crystal & symmetry & system & theory & result & experiment \\
\hline
orthorhombic TaS2 & Fmm2 & - & r2SCAN+D3(BJ) & crystal density 6.900 g/cm^3; ⟨d_NN⟩ 2.463 Å; a 3.327 Å; unit-cell edge length b 12.37 Å; c lattice constant 5.735 Å; mean S-site bond distance (CN = 3) 2.466 Å & TaS2 (hexagonal, P63/mmc): density = 6.86 g/cm³ \\
ScPt5In2 & I4/mmm & -0.75% biaxial strain in the (001) plane & DFT-r2SCAN & (001) out-of-plane strain 0.929 % & - \\
rhombohedral Zn3Cd2SSe4 & R3m & - & DFT-r2SCAN & formation energy from the elements -0.8 eV/atom & - \\
trigonal Al3InN3As & P3m1 & - & DFT-PBEsol & computed E_g 0.0 eV & - \\
tetragonal Ga2S2Te & I41md & - & DSH & computed E_g^dir 3.622 eV & - \\
double perovskite AgScCs2Br6 & - & - & DFT-HSE06 & volume 34 Å³/atom & - \\
monoclinic Mo2Lu2C3 & C2/m & biaxial ε_∥ = -1.5%, (001) plane & DFT-r2SCAN & reflectivity R(λ = 589 nm) 44.42 %; n at 589 nm 3.119; 589 nm extinction coefficient 2.341; n at 193 nm 2.111; 193 nm extinction coefficient 2.053 & - \\
CoNiCu & P3m1 & at 4 GPa & DFT-PBEsol & mean density of states in a window of roughly ±0.2 eV centred on E_F 1.035 states/eV per atom; mean carrier speed at the Fermi energy 3.051 10⁵ m/s; spin polarization near the Fermi level -66.55 %; largest atomic spin magnetic moment 1.545 μ_B; MAE (positive for easy axis) 0.034 meV atom⁻¹; E_MCA/V (easy axis positive) 0.516 MJ/m³ & - \\
ilmenite CdSnO3 & R-3 & - & rSCAN & computed E_g^dir 1.887 eV & band gap = 3.07 eV (ilmenite) \\
antiperovskite SnBa3O & Pm-3m & - & r2SCAN+SOC & volume 33 Å³/atom & volume = 32.34 Å³/atom (diffraction) \\
orthorhombic Pd2CoTi3Ge3 & Amm2 & biaxial ε_∥ = +1%, (001) plane & PET-OMat-S (machine-learned potential) & ΔE vs. the undeformed cell 2.107 meV atom⁻¹; average in-plane stress (tensile positive) 2.235 GPa & - \\
orthorhombic AlNi6Co5 & Immm & - & TM & mean density of states in a window of roughly ±0.4 eV centred on E_F 0.924 states/eV per atom; spin polarization near the Fermi level -61.31 %; largest atomic spin magnetic moment 1.768 μ_B & - \\